Task: estimate the r²SCAN+rVV10 result for tetragonal FrAgAt2 [P4/nmm].
Answer: formation energy per atom -0.84 eV atom⁻¹

Task: estimate the r²SCAN+rVV10 result for orthorhombic LiTl2Br3 [Cmcm].
Answer: formation energy per atom -1.20 eV atom⁻¹

Q: What does r2SCAN give for monoclinic Li5TaO5 [C2/m]?
A: The formation energy per atom is -2.53 eV atom⁻¹.

Task: estimate the HSE06 result for tetragonal Li2LuYF8 [I-4].
Answer: formation energy per atom -3.91 eV atom⁻¹

Task: estimate the r2SCAN result for NaGdPt6B2 [P6/mmm].
Answer: formation energy per atom -0.71 eV atom⁻¹

Task: estimate the r2SCAN result for tetragonal Cs3ZnCl5 [I4/mcm].
Answer: formation energy per atom -2.05 eV atom⁻¹

Task: estimate the r2SCAN result for monoclinic Gd8Mg5Ni4 [P2/m].
Answer: formation energy per atom -0.15 eV atom⁻¹

Task: estimate the r²SCAN+rVV10 result for CsLuCuSe3 [Cmcm].
Answer: formation energy per atom -1.37 eV atom⁻¹

Q: What does r2SCAN give for rhombohedral ScAlN2 [R-3m]?
A: The formation energy per atom is -1.38 eV atom⁻¹.

Task: estimate the r²SCAN+U result for α-Mg2SiO4 (ISPIN = 1).
Answer: formation energy per atom -3.16 eV atom⁻¹
When Mg2SiO4 (Pnma) is measured, the formation enthalpy is -2174 kJ/mol (298 K).

Q: What does r²SCAN+U give for rhombohedral Fe2CrO3F3 [R-3]?
A: The formation energy per atom is -2.24 eV atom⁻¹.

Q: What does r2SCAN give for Ti2N [P-3m1]?
A: The formation energy per atom is -1.43 eV atom⁻¹.
In experiments on Ti2N (P42/mnm), the formation enthalpy is -397.4 kJ/mol, or -1.373 eV/atom (handbook value quoted as experimental).

Q: What does r2SCAN give for tetragonal LaOs2B2C [I4/mmm] (ISPIN = 1)?
A: The formation energy per atom is -0.25 eV atom⁻¹.

Task: estimate the r2SCAN result for LiScSiO4 [Cmcm].
Answer: formation energy per atom -3.19 eV atom⁻¹

Q: What does r²SCAN+rVV10 give for Lu2AgAuO4 [P2/m] (no spin)?
A: The formation energy per atom is -2.48 eV atom⁻¹.

Q: What does r2SCAN give for hexagonal Cr2GaC [P63/mmc]?
A: The formation energy per atom is -0.10 eV atom⁻¹.

Task: estimate the r2SCAN result for Ba4CoO5 [Cmcm].
Answer: formation energy per atom -2.44 eV atom⁻¹

Task: estimate the r2SCAN result for orthorhombic Y3Os8B6 [Fmmm].
Answer: formation energy per atom -0.42 eV atom⁻¹

Q: What does r²SCAN+U+rVV10 give for tetragonal Cs2MnCl5 [P4/mmm]?
A: The formation energy per atom is -1.86 eV atom⁻¹.

Task: estimate the r²SCAN+U result for CsV2F7 [C2].
Answer: formation energy per atom -3.15 eV atom⁻¹

Task: estimate the HSE06 result for LiBaFeSe3 [C2/m].
Answer: formation energy per atom -1.31 eV atom⁻¹

Task: estimate the r²SCAN+rVV10 result for rhombohedral BeSc2CS2 [R3m].
Answer: formation energy per atom -1.34 eV atom⁻¹

Task: estimate the r2SCAN result for tetragonal HoMn2Si2 [I4/mmm].
Answer: formation energy per atom -0.64 eV atom⁻¹

Task: estimate the r²SCAN+rVV10 result for AgBiSe2 [P21/m].
Answer: formation energy per atom -0.28 eV atom⁻¹
Experiment gives AgBiSe2 (P-3m1) a formation enthalpy of -94.1 kJ/mol (298 K, EMF).